Task: estimate the r2SCAN meta-GGA result for the Ta-Zn compound TaZn3 [P63/mmc, No. 194].
Answer: average volume per atom 14.7 Å³ per atom

Q: What does r2SCAN+D3(BJ)-ATM give for LiBeN (lithium beryllium nitride) [P21/c, No. 14]?
A: The average volume per atom is 8.3 Å³ per atom.
When it is measured, the volume is 8.58 Å³/atom (diffraction).

Task: estimate the r2SCAN meta-GGA result for the Ni-Cu-Sn compound Ni2CuSn [Fm-3m, No. 225].
Answer: average volume per atom 13.0 Å³ per atom
When Ni2CuSn (Fm-3m) is measured, the volume is 13.05 Å³/atom (diffraction).

Task: estimate the DFT (PBEsol) result for Ba2Pb2Ta3NbO12 [I4mm, No. 107].
Answer: average volume per atom 13.4 Å³ per atom

Task: estimate the r2SCAN+D3(BJ) result for Cs4CuAg3O4 (cesium copper silver oxide) [Fmm2, No. 42].
Answer: average volume per atom 25.8 Å³ per atom

Task: estimate the rev-vdW-DF2 result for ZrHfS3Se [Cm].
Answer: average volume per atom 22.9 Å³ per atom

Q: What does r2SCAN meta-GGA give for Mn6Fe6Pt2CoNi [I4mm, No. 107]?
A: The average volume per atom is 13.3 Å³ per atom.

Q: What does HSE06 hybrid DFT give for the Ti-Nb-Ni compound TiNb5Ni9 [Cm, No. 8]?
A: The average volume per atom is 13.2 Å³ per atom.

Q: What does r2SCAN+D3(BJ)-ATM give for Cu2GeSe3 [Cmc21]?
A: The average volume per atom is 21.3 Å³ per atom.
As measured, Cu2GeSe3 (Cc) has a volume of 21.48 Å³/atom (293 K, diffraction).

Task: estimate the SevenNet-0 (machine-learned potential) result for HfNi6Si6 (hafnium nickel silicide) [P6/mmm, No. 191].
Answer: average volume per atom 12.2 Å³ per atom

Task: estimate the PET-OMat-S (machine-learned potential) result for TiRu2Al [P4/mmm].
Answer: average volume per atom 14.1 Å³ per atom

Task: estimate the r2SCAN+D3(BJ) result for HfSHBr [R3m, No. 160].
Answer: average volume per atom 17.5 Å³ per atom

Q: What does DFT (PBEsol) give for BaSrMgS2Br2 [Cmcm, No. 63]?
A: The average volume per atom is 27.3 Å³ per atom.

Q: What does r2SCAN meta-GGA give for LaIrGa3 [Fmm2]?
A: The average volume per atom is 19.9 Å³ per atom.

Task: estimate the r2SCAN meta-GGA result for LaNiAs2 (lanthanum nickel arsenide) [P4/nmm, No. 129].
Answer: average volume per atom 20.5 Å³ per atom

Task: estimate the r2SCAN+D3(BJ) result for TiSTe [R-3m, No. 166].
Answer: average volume per atom 23.5 Å³ per atom